Simulation summary

Calculations on Ni6IrCu in No. 225 with DFT-r2SCAN yield a total magnetic moment per atom of 0.61 μ_B/atom. Calculations on Ga3AsS3 in No. 31 with DFT-r2SCAN yield a formation enthalpy of -0.69 eV/atom. With DFT-HSE06, we obtain for RbPbF3 in No. 62 a computed VBM–CBM gap of 4.58 eV. Calculations on LaBi2CuO4Br2 in No. 21 with DFT-HSE06 yield a total magnetic moment per atom of 0.00 μ_B/atom. With G0W0 from r²SCAN (with r²SCAN's spin-orbit coupling added), we obtain for SeO2 in P41212 a computed min. direct gap (G0W0, incl. SOC) of 4.32 eV and a computed difference between the direct and fundamental band gaps (G0W0+SOC) of 0.00 eV. Calculations on orthorhombic As2O5 with DFT-r2SCAN yield an incompressibility of 97 GPa. As measured, it has a bulk modulus of 78.1 GPa. With DFT-r2SCAN, we obtain for K2Mo2O7 in No. 64 a total magnetic moment per atom of 0.00 μ_B/atom. Calculations on Ba2SrH4Cl2 in No. 139 with PBEsol ΔSCF, scaled to measurement yield an estimated position of the lowest-energy 4f–5d absorption of trivalent cerium of 2.16 eV. Calculations on LuZr2As3 in No. 194 with DFT-r2SCAN yield a mean atomic volume of 21.2 Å³ per atom. With DFT-r2SCAN, we obtain for Nb4N5 in No. 115 a computed VBM–CBM gap of 0.00 eV. Calculations on Mn5Fe5Si6 in No. 38 with DFT-r2SCAN yield a mean atomic volume of 12.0 Å³ per atom. With r²SCAN+U, we obtain for Mn4Ta2O9 in No. 165 a total magnetic moment per atom of 0.00 μ_B/atom.